Experimentally, ScSe (Fm-3m) has a volume of 20.09 Å³/atom (diffraction). At the r2SCAN+rVV10 level, rock-salt scandium monoselenide shows a cell volume per atom of 20.3 Å^3/atom. According to DFT (r2SCAN), trigonal MoVC₂ [P-3m1] has a cell volume per atom of 9.9 Å^3/atom.